When Ag2ScGaSSe3 [#1] is calculated with r2SCAN meta-GGA, the volume is 25 Å3/atom.
We ran HSE06 hybrid DFT on Ta3Pt [Pm-3n] (remark: without LO-TO splitting) and found that its highest Γ-point phonon frequency is 272 cm-1.
We ran HSE06+D3(BJ) on kawazulite (Bi2Te2Se) (+1.8% shear strain between [11-20] and [1-100]) and found that its calculated band gap Eg is 0.4 eV. Experimentally, unstrained Bi2Te2Se (kawazulite, rhombohedral tetradymite-type, R-3m) has a band gap of 0.3 eV (single crystal, 295 K, infrared reflectance with Kramers-Kronig analysis).
We ran r2SCAN meta-GGA on TlSeO3F [#11] and found that its average distance d_avg from Tl to the 7 nearest atoms is 2.286 Å.
When LaIrP [#109] is calculated with r2SCAN meta-GGA, the calculated density is 9.710 g/cm3, the mean NN distance is 2.631 Å, the lattice parameter along the a axis is 4.162 Å, the length of lattice vector c is 14.29 Å and the ⟨dNN⟩ (Ir site, 3-fold coordination) is 2.393 Å. In the lab, it shows a = 4.149, c = 14.278 Å (X-ray diffraction).
We ran PET-OMat-S (machine-learned potential) on Na2SrPbCl6 [#146] and found that its Voigt–Reuss–Hill shear modulus is 9.00 GPa, its modulus of elasticity (Hill average) is 23.69 GPa, its single-crystal elastic constant C11 is 33.56 GPa, its single-crystal elastic constant C12 is 16.29 GPa, its single-crystal elastic constant C13 is 16.26 GPa and its single-crystal elastic constant C33 is 28.94 GPa.
When IrC [#194] is calculated with HSE06 hybrid DFT, the lowest zone-center optical phonon frequency (negative if imaginary) is -1062 cm-1.
We ran TM on chalcopyrite ZnGeAs2 [#122] and found that its volume is 22 Å3/atom. When it is measured, the volume is 22.40 Å³/atom (diffraction).
We ran LAK on RhAl [#123] and found that its volume is 14 Å3/atom.
We ran r2SCAN meta-GGA on orthorhombic GdScO3 (+3% uniaxial strain along [100]) (remark: without LO-TO splitting) and found that its highest Γ-point phonon frequency is 649 cm-1. Measurements on unstrained GdScO3 (Pnma) find a highest zone-centre phonon of 669 cm⁻¹ (single crystal, polarized Raman scattering at room temperature).
We ran rVV10 on SbOCl2Br [#12] (remark: without LO-TO splitting) and found that its highest Γ-point phonon frequency is 670 cm-1.
When Sc3GaC [#194] is calculated with r2SCAN meta-GGA, the calculated density is 3.964 g/cm3, the mean NN distance is 2.391 Å, the lattice parameter along the a axis is 6.257 Å, the length of lattice vector c is 5.353 Å and the ⟨dNN⟩ (C site, 6-fold coordination) is 2.206 Å.
When CaMg2H6 [P4/mmm] (on the lattice of SrMg2H6) is calculated with PBE0, the calculated direct gap Eg,dir is 4.216 eV.
We ran PBE0-1/3 on ordered AlP0.4Sb0.6 [#160] (on the lattice of Ga5P2Sb3) and found that its calculated direct gap Eg,dir is 2.230 eV.
When Sn4SSeTe2 [#160] is calculated with HSE03, the volume is 29 Å3/atom.
When MgCd2F6 [#162] (on the lattice of MgZn2F6) is calculated with r2SCAN meta-GGA, the calculated direct gap Eg,dir is 5.467 eV.
When LuAu4Sn [#191] is calculated with HSEsol, the volume is 20 Å3/atom.
When Hf2Ti4CN5 [#156] is calculated with PET-MAD-S 1.6 (machine-learned potential), the bulk modulus is 243 GPa.
When ZnGa2GeN4 [#6] is calculated with RPA@r2SCAN, the formation energy is -0.4 eV/atom.
When Y2PdZnO6 [#148] is calculated with HSE06 hybrid DFT, the formation energy is -2.3 eV/atom.
We ran HSE06 hybrid DFT on MoRh2Al [#123] (remark: doubtful: the average over energy may be far from the value at the Fermi level itself, and can even change the other way) and found that its density of electronic states g(E) within roughly 0.2 eV on either side of the Fermi level is 0.219 states/eV per atom and its Fermi velocity averaged over the Fermi surface is 8.369 10⁵ m/s.
We ran HSE06 hybrid DFT on PbP2Te4 [#166] (on the lattice of PbAs2Te4) and found that its calculated direct gap Eg,dir is 0.826 eV.
We ran DFT (PBEsol) on GaAl2P2As [#156] (at 1 GPa) (remark: without LO-TO splitting) and found that its highest Γ-point phonon frequency is 438 cm-1.
When ordered HgSe0.75Te0.25 [#160] (+1.2% biaxial strain in the (11-20) plane) is calculated with Stillinger-Weber (force field), the volume is 30 Å3/atom.